DFT results

DFT (r2SCAN) predicts that triclinic Ga2SSeTe2Zn (space group P1) (under biaxial strain of -2% in the (100) plane) has a calculated band gap of 1.76 eV. DD-r²SCANH predicts that rhombohedral F6NaRb2Tl (space group R-3) has a calculated band gap of 8.98 eV. hybrid DFT (HSE06) predicts that rhombohedral Ir2PtSi4 (space group R-3m) (pressurized to 3 GPa) has a calculated band gap of 0.00 eV. hybrid DFT (HSE06) predicts that TiAs (space group P63/mmc) (at 2.5 GPa) has a calculated band gap of 0.00 eV. hybrid DFT (HSE06) predicts that chalcopyrite AgGaSe2 has a calculated band gap of 1.42 eV. Experimentally, it has a band gap of 1.83 eV. HISS gives triclinic BrCl5Cs3Lu (space group P1) a calculated band gap of 6.51 eV. hybrid DFT (HSE06) gives tetragonal Al4CuIr2Mo (space group P4mm) a calculated band gap of 0.00 eV. DFT (PBEsol) predicts that tetragonal Cu2MoZr3 (space group P4/mmm) has a calculated band gap of 0.00 eV. DFT (r2SCAN) predicts that orthorhombic AgGeRhS4 (space group Imma) has a calculated band gap of 0.99 eV. hybrid DFT (HSE06) gives hexagonal GeSc2 (space group P63/mmc) a calculated band gap of 0.00 eV. revTPSS gives rhombohedral CsTe2Y (space group R3m) (lattice fixed to that of CsBiTe2) a calculated band gap of 1.61 eV. DFT (PBEsol) predicts that rhombohedral BrClFrI (space group R3m) has a calculated band gap of 1.94 eV.